DFT results

We ran SevenNet-0 (machine-learned potential) on Rh3Sn (Pm-3m) and found that its longitudinal sound velocity vl (polycrystalline) is 4.839 km s⁻¹, its shear sound speed (polycrystalline) is 2.116 km s⁻¹ and its θD from elastic constants is 284.6 K.
We ran GFN1-xTB (tight binding) on HfV3C4 (Pm-3m) and found that its longitudinal sound velocity vl (polycrystalline) is 6.801 km s⁻¹, its shear sound speed (polycrystalline) is 3.716 km s⁻¹ and its θD from elastic constants is 580.6 K.
We ran DFT (PBEsol) on Ir4P4TeS3 (R3) and found that its longitudinal sound velocity vl (polycrystalline) is 6.063 km s⁻¹, its shear sound speed (polycrystalline) is 3.520 km s⁻¹ and its θD from elastic constants is 463.5 K.
When Sc4PS3 (Pm-3m) is calculated with DFT (PBEsol), the longitudinal sound velocity vl (polycrystalline) is 7.280 km s⁻¹, the shear sound speed (polycrystalline) is 4.175 km s⁻¹ and the θD from elastic constants is 534.2 K.
When W6PbGe2P3 (Cmm2) is calculated with DFT (PBEsol), the longitudinal sound velocity vl (polycrystalline) is 4.974 km s⁻¹, the shear sound speed (polycrystalline) is 3.014 km s⁻¹ and the θD from elastic constants is 397.9 K.
We ran SevenNet-l3i5 (machine-learned potential) on TiCuZnAl (F-43m) and found that its longitudinal sound velocity vl (polycrystalline) is 5.036 km s⁻¹, its shear sound speed (polycrystalline) is 1.995 km s⁻¹ and its θD from elastic constants is 276.9 K.
When HgTe (F-43m) is calculated with PET-OMAD-S (machine-learned potential), the longitudinal sound velocity vl (polycrystalline) is 2.497 km s⁻¹, the shear sound speed (polycrystalline) is 1.052 km s⁻¹ and the θD from elastic constants is 108.6 K. Experiment gives HgTe (F-43m) a longitudinal speed of sound of 2.76 km/s (298 K) and a Debye temperature of 141 K (from elastic constants, from ultrasonic elastic constants).
When NiPt3Si8 (Pm-3m) is calculated with MACE-MPA-0 (machine-learned potential), the longitudinal sound velocity vl (polycrystalline) is 4.907 km s⁻¹, the shear sound speed (polycrystalline) is 1.939 km s⁻¹ and the θD from elastic constants is 261.1 K.